Simulation summary

[DFT (PBE)] ordered Sc₃Ga₀.₅Al₀.₅C (P4/mmm) (remark: doubtful): D(E) averaged from about 0.2 eV below to about 0.2 eV above EF = 0.176 states/eV per atom
[WC] ScNbO4 (P-4m2) (remark: doubtful): conduction-band effective mass = 0.62 m₀
[DFT (PBE)] ZrAsBr, free-standing 2D crystal: calculated E_gap = 1.6 eV
[DFT (PBEsol)] ordered MgS₀.₂₅Se₀.₂₅Te₀.₅ (P4̄2m): calculated E_gap = 1.7 eV
[PET-OMAD-S (machine-learned potential)] PtCu₅ (C2/m), uniaxial strain ∥ [001]: +1%: E(ε) − E(0) = 0.439 meV/atom, uniaxial stress (tension positive) = 1.168 GPa
[DFT (PBEsol)] zinc-blende aluminum arsenide, +2.25% biaxial strain parallel to (001) (remark: without LO-TO splitting): highest optical phonon frequency at Γ = 345 1/cm [lab value: unstrained AlAs (zinc blende, F-43m): highest zone-centre phonon 363 cm⁻¹ (Raman)]
[optB86b-vdW] zinc germanium nitride (P6̄m2) (remark: doubtful): electronic density of states at the Fermi level N(EF) = 0.419 states/eV per atom
[DFT (PBE)] TaNb2CN2 (C2/m), at 8 GPa: unit-cell parameter a = 16.26 angstrom, lattice constant b = 3.109 angstrom, c = 5.375 angstrom, density = 10.53 g cm⁻³, nearest-neighbor distance averaged over all atoms = 2.190 angstrom